At the r2SCAN level, lanthanum oxide (LaO2) [#38] shows a volume of 15.5 Å³/atom. At the PBEsol level, silver gallium tin sulfide (AgGaSnS4) [#82] shows a lowest optical phonon at the zone centre (negative if imaginary) of 56.83 cm⁻¹, a mean electronic relative permittivity of 7.312 and a long-wavelength refractive index (mean over directions) of 2.704. At the PBEsol level, InGaPAs [#156] shows a volume of 24.0 Å³/atom. At the MACE-MPA-0 (machine-learned potential) level, Ruddlesden-Popper Ba2SnO4 ([110] axis strained uniaxially by +1%) shows a volume of 17.1 Å³/atom. In the lab, unstrained Ba2SnO4 (I4/mmm) shows a volume of 16.17 Å³/atom (diffraction).